Compound  Space group  Method  Result  experimental value
Gd2Ge2In  P4/mbm  DFT (PBE)  density 8.03 g/cm³; energy above competing phases -18 meV/atom; cohesive energy 4.16 eV/atom; states at Fermi level 0.58 per eV per atom  -
MgSnSr  Pnma  DFT (PBE)  volume 30.0 Å³ per atom  volume 29.35 Å³/atom (diffraction)
InRb3Sn4  Cmcm  r²SCAN with spin-orbit coupling  band gap with spin-orbit coupling in r2SCAN 0.82 eV  -
BaSrAuAs  F-43m  DFT (PBE)  density 6.83 g/cm³; energy above competing phases 25 meV/atom; cohesive energy 3.34 eV/atom  -